DFT results

[DFT (PBEsol)] hcp magnesium, at a pressure of 1.5 GPa (remark: doubtful): mean Fermi velocity = 9.167 10⁵ m/s
[rev-vdW-DF2] MgSn2ZnO4 (Imm2), at 3 GPa: electron effective mass = 0.26 electron masses
[LAK] Nb2WCrN4 (Pmm2): density of states within about 0.4 eV of the Fermi level = 0.275 states/eV per atom, spin polarisation near the Fermi level = 73.85 %, largest spin moment on one atom = 2.407 μB
[DFT (PBE)] ordered CrICl0.5Br1.5, ultrathin sheet, under an in-plane biaxial strain of -0.5%: largest spin moment on one atom = 2.790 μB, energy relative to the unstrained cell = 0.479 meV/atom, mean in-plane stress, positive in tension = -0.199 N/m
[DFT (LDA)] ordered Sc0.25In0.25Al0.5N (I-4) (remark: doubtful): hole mass (harmonic mean over directions) = 1.498 m_e
[PBE+U] NaTlCrO3 (Pna2_1): lattice constant a = 7.395 Å, lattice constant b = 10.95 Å, lattice constant c = 4.733 Å
[PBE+D3(BJ)] 3R-molybdenum disulfide (R3m): lowest optical phonon at the zone centre (negative if imaginary) = 286.3 cm⁻¹
[DFT (PBE)] HfSi3O8 (P3): mean electronic relative permittivity = 2.251, long-wavelength refractive index (mean over directions) = 1.500, birefringence (extraordinary less ordinary index) = 0.004
[DFT (PBEsol)] LiVS3 (R3c): calculated smallest direct gap = 0.626 eV
[PET-OMat-S+D3(BJ) (machine-learned potential)] ordered GeS0.25Se1.75 (C2) (remark: doubtful: it relaxed to a cell whose proportions differ from the given one's by over 8%): formation energy = -0.26 eV per atom
[DFT (PBE)] MgCd3Zn2O6 (Cm), +0.8% isotropic strain within the (001) plane: energy relative to the unstrained cell = 0.734 meV/atom, mean in-plane stress, positive in tension = 1.070 GPa
[DFT (r2SCAN)] ordered Mg0.25Cd0.5Zn0.25S (Pmmm), at a pressure of 3 GPa: volume = 18.2 Å³ per atom
[DFT (LDA)] In4PAs3 (Amm2): volume = 26.9 Å³ per atom
[DFT (PBEsol)] Sr2Hg2CTe (P-6) (remark: doubtful: it includes the strain energy of another functional's geometry): formation energy = -0.05 eV per atom
[DFT (PBE)] LuAuSn (P6_3mc), at a pressure of 3 GPa: density of states at the Fermi level = 0.147 states/eV per atom
[PBE+D3(BJ)] Mo2ReS6 (Cm), -4.5% isotropic strain within the (001) plane: density of states within about 0.2 eV of the Fermi level = 0.311 states/eV per atom, energy relative to the unstrained cell = 47.60 meV/atom, mean in-plane stress, positive in tension = -12.04 GPa
[PET-OMAD-S (machine-learned potential)] ordered InAl0.5Ga0.5O3 (Cm), -0.8% isotropic strain within the (001) plane: energy relative to the unstrained cell = 0.709 meV/atom, mean in-plane stress, positive in tension = -1.260 GPa
[DFT (r2SCAN)] β-silicon nitride (remark: without LO-TO splitting): highest zone-center phonon = 1069 cm⁻¹; vs measured: highest zone-centre phonon = 1047 cm⁻¹ (Raman)
[DFT (PBE)] ScBi2AlO6 (R3): volume = 13.4 Å³ per atom
[PET-MAD-S 1.6 (machine-learned potential)] WMoN2 (P63/mmc): volume = 10.1 Å³ per atom
[DFT (PBEsol)] NbRuCo (Imma), +2% (100) biaxial strain, out-of-plane dimension fixed: density of states within about 0.2 eV of the Fermi level = 1.435 states/eV per atom, energy relative to the unstrained cell = 20.24 meV/atom, mean in-plane stress, positive in tension = 11.14 GPa
[DFT (PBEsol)] CeIr3B2 (P6/mmm): density = 15.27 g/cm³, mean distance to the nearest neighbour = 2.365 Å, lattice constant a = 5.456 Å, lattice constant c = 3.115 Å, mean distance from the Ce site to its 20 nearest neighbours = 3.141 Å; vs measured: a = 5.52, c = 3.066 Å (diffraction)
[DFT (PBE)] Ba2ZrNbO6 (P4/mmm): formation energy = -3.05 eV per atom
[DFT (LDA)] Fe2CoPtB2 (Fmm2), in the unit cell of Fe2CoNiB2: mean distance to the nearest neighbour = 2.064 Å, mean distance from the Pt site to its 15 nearest neighbours = 2.422 Å
[HSEsol] YSc2In2N5 (I4mm): calculated band gap = 1.64 eV
[DFT (r2SCAN)] WMo2Al (Ama2), uniaxial strain ε = +2.4% along [001]: lattice constant a = 4.914 Å, lattice constant b = 6.965 Å, lattice constant c = 7.198 Å, density = 10.86 g/cm³, mean distance to the nearest neighbour = 2.553 Å, shortest distance from Al to its first shell of neighbours = 2.755 Å
[DFT (r2SCAN)] AuInSn (Cm), +3% biaxial strain in the (001) plane: volume = 25.1 Å³ per atom
[optB88-vdW] MoSTe (R3m), -1.6% isotropic strain within the (0001) plane: energy relative to the unstrained cell = 7.112 meV/atom, mean in-plane stress, positive in tension = -3.197 GPa
[DFT (PBE)] Tl2As2HfS6 (P-3): lowest optical phonon at the zone centre (negative if imaginary) = 30.73 cm⁻¹, mean electronic relative permittivity = 8.021, long-wavelength refractive index (mean over directions) = 2.832
[DFT (PBEsol)] YCu2GaO4 (P-3m1), in the unit cell of ScCu2GaO4: elastic constant C33 = 513.4 GPa, elastic constant C44 = 1.62 GPa, Poisson's ratio (Hill average) = 0.440
[GFN1-xTB (tight binding)] ordered W0.5Mo0.5SSe (P-6m2) (remark: doubtful: it relaxed to a cell whose proportions differ from the given one's by over 8%): calculated smallest direct gap = 1.421 eV; vs measured: W0.5Mo0.5SSe (alloy, P63/mmc): optical gap = 1.74 eV (nanostructure, UV-Vis absorbance)
[PBE0@PBE] ordered InSe0.5S0.5, ultrathin sheet: calculated band gap = 3.19 eV